When AlTaO4 (I41/a) is calculated with DFT-r2SCAN, the bulk modulus K is 257 GPa. We ran r2SCAN+rVV10 on scandium(III) telluride (Sc2Te3) (R-3c) and found that its bulk modulus K is 54 GPa. We ran DFT-PBEsol on the Fe-Al compound Fe7Al8 (P4/mmm) and found that its bulk modulus K is 164 GPa. When CuS2 (Pa-3) is measured, the bulk modulus is 98.8 GPa (powder, X-ray diffraction to 7 GPa). When pyrite-type copper disulfide is calculated with r2SCAN+rVV10, the bulk modulus K is 92 GPa.